Compound & Symmetry & System & Method & Volume [Å³/atom] & observed \\
\hline
ZnHg3Se4 & P-43m & - & PET-OMAD-S (machine-learned potential) & 27 & - \\
Nb4Ru2CN & P-3m1 & - & RPBE & 14 & - \\
In$_{2}$GaN$_{3}$ & I$\bar{4}$m2 & - & DFT (PBE) & 15 & - \\
NbSe & Pm$\bar{3}$m & - & PET-OMat-S (machine-learned potential) & 22 & - \\
MgZnTe$_{2}$ & P$\bar{4}$m2 & ε$_{biax}$ = +0.5% in the (001) plane & PBE+D3 & 31 & - \\
fluorite CeO$_{2}$ & - & pressure: 6 GPa & MS2 & 13 & CeO2 (Fm-3m) at ambient pressure: volume = 13.18 Å³/atom (298 K, diffraction) \\
AlB$_{3}$N$_{4}$ & P$\bar{4}$3m & - & rev-vdW-DF2 & 7 & - \\
γ-MgAgSb & - & - & PET-OMAD-S (machine-learned potential) & 23 & MgAgSb (I-4c2): volume = 22.27 Å³/atom (diffraction) \\
TaMo$_{2}$ & I4/mmm & - & PET-OMAD-S (machine-learned potential) & 16 & - \\
InScN$_{2}$ & P$\bar{4}$m2 & - & revPBE & 16 & - \\
rock-salt SrS & Fm-3m & +0.5% uniaxial strain along [001] & DFT (PBE) & 28 & unstrained SrS (Fm-3m): volume = 27.26 Å³/atom (diffraction) \\
γ-TiAl & P4/mmm & 1 + 1 superlattice & AM05 & 16 & - \\
TaVC & P3m1 & - & DFT (r2SCAN) & 12 & - \\
Ta3Sn & Pm-3n & - & DFT (LDA) & 18 & volume = 18.36 Å³/atom (diffraction) \\
CSiGe$_{2}$ & P$\bar{4}$m2 & - & PET-OMAD-S (machine-learned potential) & 16 & - \\
cuprite (Cu$_{2}$O) & - & pressure: 12 GPa & PET-OMat-S+D3(BJ) (machine-learned potential) & 12 & Cu2O (Pn-3m) at ambient pressure: volume = 12.96 Å³/atom (diffraction) \\
SrMg$_{2}$Sb$_{2}$ & P$\bar{3}$m1 & - & DFT (LDA) & 29 & volume = 29.96 Å³/atom (diffraction) \\
SrRh2Ge2 & I4/mmm & - & DFT (PBEsol) & 19 & - \\
wurtzite HgSe & - & - & PET-OMAD-S (machine-learned potential) & 29 & HgSe (F-43m): volume = 28.15 Å³/atom (diffraction) \\
cubic antiperovskite Ca$_{3}$NSb & - & under uniaxial strain of +1.6% in the [001] direction & PET-OMAD-S (machine-learned potential) & 22 & unstrained Ca3NSb (Pm-3m): volume = 22.87 Å³/atom (diffraction) \\
WSiC2 & P-4m2 & - & DFT (r2SCAN) & 12 & - \\
zincblende ZnSe & - & - & RPBE & 25 & volume = 22.55 Å³/atom (diffraction) \\
cubic BAs & F$\bar{4}$3m & pressure: 2.5 GPa & MACE-MPA-0 (machine-learned potential) & 14 & BAs (F-43m) at ambient pressure: volume = 13.63 Å³/atom (diffraction) \\
InAl3Sb4 & R3m & - & PET-OMAD-S (machine-learned potential) & 30 & - \\
L11 PtCu & - & pressure: 10 GPa & EAM (force field) & 12 & - \\
Al$_{2}$PAs & P3m1 & - & PET-OMat-S+D3(BJ) (machine-learned potential) & 21 & - \\
Ta$_{3}$InC & Pm$\bar{3}$m & - & PET-OMAD-S (machine-learned potential) & 16 & - \\
γ-TiCu & P4/nmm & - & DFT (PBEsol) & 14 & volume = 14.22 Å³/atom (diffraction) \\
A15 Nb3Sn & Pm-3n & +1% biaxial strain in the (001) plane & DFT (PBEsol) & 18 & unstrained Nb3Sn (Pm-3n): volume = 18.49 Å³/atom (diffraction) \\
AuCu3-type LuPd$_{3}$ & - & - & DFT (PBE) & 17 & volume = 16.35 Å³/atom (diffraction) \\
hcp Y & P6$_{3}$/mmc & - & CHGNet 0.3.0 (machine-learned potential) & 33 & volume = 33.18 Å³/atom (diffraction) \\
PbFCl-type CaFCl & - & ε$_{biax}$ = -3% in the (001) plane & DFT (r2SCAN) & 17 & unstrained CaFCl (P4/nmm): volume = 17.23 Å³/atom (diffraction) \\